Compound, Space group, System, Theory, V/N [Å3/atom], measured
zinc-blende GaSb, F-43m, +1.2% (001) biaxial strain, PBE+D3, 29.7, -
Bi2O2Se, I4/mmm, +0.75% (001) biaxial strain, PBE+D4, 18.8, unstrained Bi2O2Se (I4/mmm): volume = 18.49 Å³/atom (diffraction)
AlB2-type ScB2, P6/mmm, P = 3 GPa, PBEsol, 9.7, ScB2 (P6/mmm) at ambient pressure: volume = 10.08 Å³/atom (diffraction)
B2 ZrRu, Pm-3m, -, SevenNet-0 (machine-learned potential), 17.7, volume = 17.21 Å³/atom (diffraction)
Zn2SeTe, P-4m2, P = 4 GPa, PET-MAD-S 1.6 (machine-learned potential), 23.9, -
ScGaN2, R-3m, P = 8 GPa, PET-OMat-S (machine-learned potential), 10.3, -
Cd2TeS, P-4m2, -, PET-OMAD-S (machine-learned potential), 29.2, -
CuAu-ordered GaAlAs2, P-4m2, -1.2% (110) biaxial strain, PET-MAD-S 1.6 (machine-learned potential), 22.6, -
bcc Nb, -, -, PBEsol, 17.5, volume = 18.56 Å³/atom (diffraction)
B2 RuGa, Pm-3m, at 4.5 GPa, PBEsol, 13.1, RuGa (Pm-3m) at ambient pressure: volume = 13.64 Å³/atom (diffraction)
PbFCl-type LaSF, -, -, PET-MAD-S 1.6 (machine-learned potential), 19.1, volume = 18.96 Å³/atom (diffraction)
β-Sn, -, -2.4% (001) biaxial strain, PET-OMAD-S (machine-learned potential), 25.9, unstrained Sn (I41/amd): volume = 27.05 Å³/atom (diffraction)
TaNbMo, P3m1, -, r2SCAN, 17.1, -
Ca3PCl3, Pm-3m, -, PET-MAD-S 1.6 (machine-learned potential), 26.3, volume = 26.22 Å³/atom (diffraction)
AuCu3-type ScIn3, Pm-3m, -, r2SCAN, 22.7, volume = 22.18 Å³/atom (diffraction)
Mo3Al, Immm, -, PBEsol, 15.1, -
NaInO2, R-3m, -, revPBE+D3(BJ), 15.4, -
marcasite-type OsP2, Pnnm, -, PBEsol, 14.6, volume = 14.64 Å³/atom (diffraction)
NaLiNb2O6, R3, -, PBE, 12.4, -
NaYS2, R-3m, -, LDA, 21.3, "volume = 22.49 Å³/atom (302 K, diffraction)"
SnSi3, P3m1, -, r2SCAN, 23.4, -
LiZnP, F-43m, -0.75% uniaxial strain along [111], PET-OMAD-S (machine-learned potential), 15.1, unstrained LiZnP (F-43m): volume = 16.08 Å³/atom (diffraction)
half-Heusler TiPtGe, F-43m, -, PET-OMat-S (machine-learned potential), 17.9, -
antifluorite K2S, -, P = 6 GPa, PBEsol, 26.9, K2S (Fm-3m) at ambient pressure: volume = 33.65 Å³/atom (diffraction)
Mg2PI, R-3m, -, LDA, 22.4, -
c-BN, -, -1% [110] uniaxial strain, SevenNet-0 (machine-learned potential), 5.9, unstrained BN (F-43m): volume = 5.91 Å³/atom (diffraction)
Cs2AgBiCl6 double perovskite, -, -, SCAN, 31.2, "volume = 31.43 Å³/atom (293 K, diffraction)"
KZnAs, P63/mmc, +1.5% [0001] uniaxial strain, PET-OMat-S (machine-learned potential), 27.8, unstrained KZnAs (P63/mmc): volume = 26.43 Å³/atom (diffraction)
K2Te, Fm-3m, +1% biaxial strain in the (001) plane, PBE+D3, 45.7, unstrained K2Te (Fm-3m): volume = 46.50 Å³/atom (diffraction)
B2NP, P-4m2, +4.5% uniaxial strain along [001], r2SCAN, 9.0, -
LiAlSi, P4/nmm, -, PBEsol, 17.4, LiAlSi (F-43m): volume = 17.38 Å³/atom (diffraction)
T2-MgAl2C2, P-3m1, -0.8% biaxial strain in the (11-20) plane, PET-OMat-S (machine-learned potential), 11.4, "unstrained MgAl2C2 (P-3m1): volume = 11.49 Å³/atom (298 K, diffraction)"